Simulation summary

Q: What does r²SCAN give for 6H-ZnS in #186 (ε_[11-20] = +3%, uniaxial)?
A: The mean atomic volume is 20 A^3/atom.
In the lab, unstrained ZnS (16-layer polytype, P63mc) shows a volume of 19.78 Å³/atom (diffraction).

Task: estimate the OFR2 result for HfMoW2Si4 in Pmmm (remark: doubtful: it includes the strain energy of another functional's geometry).
Answer: enthalpy of formation 0.0 eV atom⁻¹

Q: What does GGA-PBEsol give for TiNbRh6In4 in #65 (remark: doubtful: it relaxed to a cell whose proportions differ from the given one's by over 8%)?
A: The mean atomic volume is 16 A^3/atom.

Q: What does MS-PBEl give for Sr3RuO6 in #148 (remark: doubtful: it includes the strain energy of another functional's geometry)?
A: The enthalpy of formation is -2.1 eV atom⁻¹.

Task: estimate the r²SCAN result for SrZnAsH in #166.
Answer: enthalpy of formation -0.8 eV atom⁻¹

Task: estimate the GGA-PBEsol result for Pb2TiBiSe6 in #148 (remark: doubtful: the average over energy may be far from the value at the Fermi level itself, and can even change the other way).
Answer: density of states within about 0.2 eV of the Fermi energy 0.498 states/eV per atom

Task: estimate the r²SCAN result for SnSi4C5 in #156.
Answer: incompressibility 202 GPa

Task: estimate the HSE06+D3(BJ) result for CH3SnNO in Pnma.
Answer: computed minimum direct energy gap 6.087 eV and hole effective mass (harmonic mean over directions) 3.989 m₀

Q: What does r²SCAN+rVV10 give for C5H9F4Hg2NO2 in P1?
A: The electron effective mass is 1.36 m₀.

Task: estimate the PET-OMat-S (machine-learned potential) result for TaNb10 in C2/m (at 10 GPa).
Answer: mean atomic volume 17 A^3/atom

Q: What does r²SCAN give for BaSr2CaHf2Ti2O12 in R3m?
A: The enthalpy of formation is -3.6 eV atom⁻¹.

Task: estimate the r²SCAN result for HfZr2NiSi4 in Pm.
Answer: density of states within about 0.2 eV of the Fermi energy 0.512 states/eV per atom

Q: What does PET-OMat-S (machine-learned potential) give for Mg8S3Se4Te in #123?
A: The modulus of rigidity (Hill average) is 40.90 GPa, the Young's modulus (Voigt–Reuss–Hill average) is 99.94 GPa, the stiffness matrix element C11 is 116.1 GPa, the stiffness matrix element C12 is 30.49 GPa, the stiffness matrix element C13 is 32.74 GPa and the stiffness matrix element C33 is 114.5 GPa.

Q: What does optB88-vdW give for Sr4Cd5La in #123?
A: The density of states within about 0.2 eV of the Fermi energy is 0.800 states/eV per atom.

Task: estimate the EAM (force field) result for Ni2Pt7 in #69 (remark: without LO-TO splitting).
Answer: maximum zone-center phonon frequency (no LO-TO splitting) 209 1/cm

Task: estimate the MACE-MPA-0 (machine-learned potential) result for CuBi2O6 in C2 (remark: without LO-TO splitting).
Answer: maximum zone-center phonon frequency (no LO-TO splitting) 538 1/cm